| Compound | Space group | System | Functional | Remark | Result | observed |
|---|---|---|---|---|---|---|
| CsPbI2Br | Pnma | - | B3LYP | - | theoretical Eg 3.00 eV | - |
| orthorhombic potassium niobium oxide (K4Nb6O17) | No. 33 | - | revPBE+D3 | - | highest Γ-point phonon frequency including LO-TO splitting 918 cm⁻¹ | - |
| α-WB | - | - | revPBE+D3 | - | lattice parameter a 3.106 Å; lattice parameter c 16.798 Å | a = 3.13, c = 16.96 Å (Bg) |
| alpha-P4S3 | - | - | BLYP | it relaxed far from the starting structure | formation energy per atom -0.20 eV per atom | formation enthalpy = -224.2 kJ/mol, or -0.332 eV/atom (298 K) |
| rhombohedral SbAs | No. 160 | - | optB86b-vdW | - | V/N 26.1 Å^3/atom | SbAs (R-3m): volume = 25.35 Å³/atom (diffraction) |
| CsCl-type RhAl | - | - | MACE-MPA-0 (a learned potential that was trained on PBE), at its own relaxed structure and not DFT's | - | V/N 13.5 Å^3/atom | - |
| orthorhombic rubidium copper chloride (Rb2CuCl4) | No. 64 | - | PBE0 | - | V/N 29.8 Å^3/atom | volume = 28.70 Å³/atom (diffraction) |
| cubic SrF2 | Fm-3m | - | r²SCAN+D4 | - | longitudinal sound velocity 5.34 km/s; transverse sound velocity 2.88 km/s; Debye temperature TD 379 K | longitudinal speed of sound = 5.21 km/s (fluorite, polycrystal), transverse speed of sound = 2.845 km/s (300 K, Hill average of single-crystal elastic constants), Debye temperature = 380 K (from elastic constants, ultrasonic elastic constants at low temperature) |
| double perovskite Sr2YTaO6 | - | - | HSE06 | - | theoretical Eg 5.52 eV | band gap = 4.7 eV (powder, diffuse reflectance) |
| rock-salt InTe | - | - | PBE+D3 | the same as without the splitting, since it is a metal in PBE+D3 | highest Γ-point phonon frequency including LO-TO splitting 91.2 cm⁻¹ | - |
| La2Ti2O7 | P21 | - | B3LYP | - | formation energy per atom -3.66 eV per atom | - |
| rhodochrosite (MnCO3) | - | - | r²SCAN | - | μ_spin(Mn) 4.27 Bohr magnetons | ordered moment = 5 μB (calcite, for Mn) |
| cubic perovskite KNbO3 | - | - | MS2 | - | aggregate shear modulus 123 GPa; tensile modulus (isotropic) 304 GPa; Poisson's ratio of a randomly oriented polycrystal 0.236; elastic stiffness c11 421 GPa; elastic stiffness c12 78.1 GPa; elastic stiffness c13 78.1 GPa | C11 = 255 GPa (cubic, high-temperature cubic phase), C12 = 80 GPa (cubic perovskite) |
| orthorhombic ZnSb | Pbca | - | vdW-DF3-opt2 | - | V/N 24.6 Å^3/atom | volume = 24.41 Å³/atom (diffraction) |
| Rb2AgVS4 | Fddd | on the r2SCAN+rVV10 structure | G₀W₀@PBE | - | theoretical Eg 2.82 eV | - |
| hcp Tb | - | - | revTPSS | 4f moments left out | μ_spin(Tb) 0.00 Bohr magnetons | ordered moment = 9.5 μB (hcp, for Tb, neutron diffraction) |
| monoclinic Cu2GeS3 | - | - | revTPSS | - | lattice parameter a 6.427 Å; lattice parameter b 11.233 Å; lattice parameter c 6.458 Å; unit-cell angle β 108.99 deg | a = 6.449, b = 11.319, c = 6.428 Å (on the paper's own axes) |
| rhombohedral BiSbTeSe2 | No. 160 | - | r²SCAN | - | formation energy per atom -0.31 eV per atom | - |
| monoclinic tantalum chloride (TaCl5) | No. 12 | - | BLYP | it relaxed far from the starting structure | theoretical Eg 2.81 eV | - |
| orthorhombic barium manganese fluoride (BaMnF4) | No. 36 | - | SCAN | - | aggregate shear modulus 22.8 GPa; tensile modulus (isotropic) 60.6 GPa; Poisson's ratio of a randomly oriented polycrystal 0.329; elastic stiffness c11 148 GPa; elastic stiffness c12 43.9 GPa; elastic stiffness c13 63.7 GPa | - |
| orthorhombic CrC6O6 | No. 62 | - | optB88-vdW | - | lattice parameter a 11.436 Å; lattice parameter b 10.856 Å; lattice parameter c 6.158 Å | a = 11.474, b = 10.894, c = 6.189 Å (11 K, diffraction, on the paper's own axes) |
| orthorhombic lanthanum nickel carbide (LaNiC2) | No. 38 | - | MS2 | - | longitudinal sound velocity 6.20 km/s; transverse sound velocity 3.57 km/s; Debye temperature TD 490 K | Debye temperature = 445 K (orthorhombic Amm2, calorimetric, low-temperature specific heat) |
| orthorhombic cobalt phosphide (CoP) | No. 62 | - | revTPSS | - | μ_spin(Co) 0.00 Bohr magnetons | - |
| orthorhombic LaGaO3 | No. 62 | - | HSE06 | - | theoretical Eg 5.41 eV | band gap = 4.4 eV |
| rock-salt SrO | No. 225 | - | BLYP | - | zone-center transverse-optic mode frequency ωTO 184 cm⁻¹ | zone-centre TO phonon = 231 cm⁻¹ |
| tetragonal Sm2Ti2O5S2 | No. 139 | - | revPBE | - | lattice parameter a 3.856 Å; lattice parameter c 23.432 Å | a = 3.819, c = 22.964 Å (diffraction) |
| BaFeF4 | Cmc21 | - | r²SCAN+U | in its own antiferromagnetic order | net spin moment 0.00 μ_B/atom | - |
| kyawthuite (BiSbO4) | C2/c | - | BEEF-vdW | without LO-TO splitting | highest-frequency Γ mode without LO–TO splitting 700 cm⁻¹ | highest zone-centre phonon = 783 cm⁻¹ (powder, Raman) |
| alpha-MoO3 | No. 62 | - | PBEsol | - | theoretical Eg 1.70 eV | band gap = 3.2 eV (orthorhombic alpha-MoO3) |
| witherite (BaCO3) | - | - | LDA | - | V/N 14.2 Å^3/atom | volume = 15.19 Å³/atom (diffraction) |
| hexagonal K3SmGa3B12S12I | No. 182 | - | PBE0 | - | formation energy per atom -0.92 eV per atom | - |
| monoclinic potassium copper sulfide (KCu3S2) | No. 12 | - | HSEsol | - | theoretical Eg 1.50 eV | band gap = 1.46 eV (powder, UV-vis absorption) |